Computed values

Calculations on TmCoO3 (space group Pnma) with r²SCAN+U yield an energy of formation of -2.67 eV/atom.
With DFT-r2SCAN, we obtain for ZnBaOSe (space group Cmcm, orthorhombic) a density of 5.91 g/cm³, an energy above competing phases of 25 meV/atom and a cohesive energy of 4.21 eV/atom.
Calculations on petzite (AuAg3Te2) with r²SCAN+rVV10 yield a calculated band gap of 0.23 eV. Experimentally, it has a band gap of 0.58 eV (cubic petzite, powder, 300 K, UV-Vis-NIR diffuse reflectance).
Calculations on CoNi3Si8 (space group Pm-3m) with DFT-r2SCAN yield a bulk modulus of 177 GPa.
Calculations on double perovskite barium manganese tungstate (space group Fm-3m, cubic) with DFT-r2SCAN yield a net moment of 0.00 μB/atom.
With r²SCAN0, of the electrons alone, at long wavelengths, we obtain for ScCuBa2O4 (space group P4/mmm, tetragonal) a birefringence of 0.031 and a refractive index of 1.973.
Calculations on the (103) face of Fe3ScSi2 (space group Pmmn, orthorhombic) with DFT-r2SCAN yield a surface energy of 2.16 J/m2.
Calculations on SnInSb (space group P3m1, trigonal) with DFT-r2SCAN yield a ratio of the second-greatest to the greatest of the three principal plasma energies of 0.94, a share of sunlight that a flat surface absorbs of 21 %, a transmittance of daylight through a film 200 nm thick of 0.00 %, a plasmonic quality −ε1/ε2 at 555 nm of 1.09, a reflectance at 555 nm of 78 % and a contrast of the reflectance between polarisations at 555 nm of 1 points.
With DFT-r2SCAN, we obtain for ReW2Ti (space group F-43m, cubic) an energy of formation of -0.24 eV/atom.
With r²SCAN+D4, we obtain for CdP2 (cadmium diphosphide) (space group P-3m1, trigonal) a volume of 21.7 Å³/atom. When CdP2 (Pna21) is measured, the volume is 23.07 Å³/atom (diffraction).
Calculations on the (001) face of CdCu2GeTe2S2 (space group C2, monoclinic) with DFT-r2SCAN yield a surface energy of 0.40 J/m2.
Calculations on the (102) face of AlCd2AgTe4 (space group I-42m, tetragonal) with r²SCAN+rVV10 yield an ionization energy of 5.46 eV.
With full matrix elements in PBEsol, on HSE06's bands, we obtain for Al2Te3 (aluminium telluride) (space group Cc, monoclinic) a hole mobility from full matrix elements of 44 cm²/(V s).
Calculations on Pb3Ca2O8 (space group C2/m, monoclinic) with DFT-r2SCAN yield a density of 6.95 g/cm³, an energy above competing phases of 19 meV/atom and a cohesive energy of 4.43 eV/atom.
With DFT-r2SCAN, we obtain for Ir5Ti4MgSc2 (space group Immm, orthorhombic) (spin-unpolarized) a volume of 15.8 Å³/atom.
Calculations on uzonite (tetraarsenic pentasulfide) with r²SCAN+rVV10 yield a volume of 25.2 Å³/atom. Measurements on it find a volume of 25.17 Å³/atom (diffraction).